First-principles data

Compound & Symmetry & Case & Functional & Remark & Result & measured \\
\hline
HfZr2TaSe8 & P2/m & - & r2SCAN+D3(BJ) & - & unit-cell edge length a 6.406 Å; unit-cell parameter b 3.690 Å; length of lattice vector c 12.39 Å & - \\
rhombohedral KBi2SbO6 & R3 & P substitutional on Sb (PSb), substitution level 1/4 & HSE06 & doubtful: the cells may differ in a second way, such as a distortion that only some of them made, so their differences needn't come from the stated change & unit-cell edge length a 5.903 Å; length of lattice vector c 15.77 Å; lattice volume change on a per-atom basis 0.371 % & - \\
hexagonal ScPdSn & P-62c & - & r2SCAN & - & unit-cell edge length a 7.462 Å; length of lattice vector c 7.256 Å & a = 7.475 Å (X-ray diffraction) \\
tetragonal TiNb2Ga4 & I4/mmm & - & r2SCAN & - & unit-cell edge length a 6.488 Å; length of lattice vector c 5.534 Å; calculated density 7.308 g/cm³; mean nearest-neighbour distance 2.658 Å; shortest interatomic distance 2.608 Å & - \\
Ti5WRu6 & - & (001) film, about 13 Å thick ({110} on the underlying cubic axes) & PBEsol & - & unit-cell edge length a 4.313 Å; unit-cell parameter b 6.108 Å; mean nearest-neighbour distance 2.590 Å; height difference Δz between the highest and lowest atoms 11.00 Å & - \\
L10 NiPt & - & Ag substitutional on Ni (AgNi), substitution level 1/16 & r2SCAN & - & unit-cell edge length a 2.717 Å; length of lattice vector c 3.608 Å; doped-site bond distance d_avg, averaged over the 12 nearest neighbours 2.722 Å; lattice volume change on a per-atom basis 1.571 % & - \\
triclinic Pt5S4Se3Te3 & P1 & P substitutional on S (PS) (site 4 of 4), substitution level 1/8 & r2SCAN+D3(BJ) & - & unit-cell edge length a 3.760 Å; unit-cell parameter b 6.342 Å; length of lattice vector c 13.99 Å; doped-site bond distance d_avg, averaged over the 3 nearest neighbours 2.435 Å; lattice volume change on a per-atom basis -1.584 % & - \\
monoclinic Cd2Hg2SeTe3 & Pm & Br substitutional on Se (BrSe), x_Br = 25% & r2SCAN & - & unit-cell edge length a 7.911 Å; unit-cell parameter b 4.650 Å; length of lattice vector c 7.988 Å; doped-site bond distance d_avg, averaged over the 4 nearest neighbours 3.097 Å; lattice volume change on a per-atom basis 2.321 % & - \\
monoclinic Ge3Sn2SiN8 & Pm & - & r2SCAN & - & unit-cell edge length a 8.160 Å; unit-cell parameter b 3.163 Å; length of lattice vector c 8.190 Å & - \\
tetragonal NbMnAu2 & P4/mmm & - & PBEsol & - & unit-cell edge length a 2.838 Å; length of lattice vector c 7.996 Å & - \\
Au4InSb3 & Cmmm & - & r2SCAN & doubtful: the k-mesh, or the interpolation on it, may be too coarse & unit-cell edge length a 7.887 Å; unit-cell parameter b 11.42 Å; length of lattice vector c 4.090 Å & - \\
NiAs-type titanium(II) selenide & - & Na substitutional on Ti (NaTi), substitution level 1/18 & r2SCAN & - & unit-cell edge length a 3.491 Å; length of lattice vector c 6.666 Å; doped-site bond distance d_avg, averaged over the 6 nearest neighbours 2.685 Å; lattice volume change on a per-atom basis 2.564 % & - \\
orthorhombic magnesium silicon nitride & Pna21 & Na substitutional on Mg (NaMg), substitution level 1/8 & r2SCAN & - & unit-cell edge length a 5.292 Å; unit-cell parameter b 6.491 Å; length of lattice vector c 5.019 Å; doped-site bond distance d_avg, averaged over the 4 nearest neighbours 2.294 Å; lattice volume change on a per-atom basis 1.646 % & - \\
orthorhombic Sr3GeO & Pnma & Sb substitutional on Ge (SbGe), x_Sb = 12.5% & r2SCAN & - & unit-cell edge length a 7.147 Å; unit-cell parameter b 10.12 Å; length of lattice vector c 7.152 Å; doped-site bond distance d_avg, averaged over the 8 nearest neighbours 3.500 Å; lattice volume change on a per-atom basis 0.234 % & - \\
monoclinic Cs5Br3I2 & C2/m & Cl substitutional on I (ClI), substitution level 1/6 & HSE06 & - & unit-cell edge length a 18.90 Å; unit-cell parameter b 5.175 Å; length of lattice vector c 13.56 Å; doped-site bond distance d_avg, averaged over the 7 nearest neighbours 3.880 Å; lattice volume change on a per-atom basis -1.943 % & - \\
monoclinic RbKAuSb & P21/m & - & r2SCAN & - & unit-cell edge length a 6.395 Å; unit-cell parameter b 6.729 Å; length of lattice vector c 7.000 Å & - \\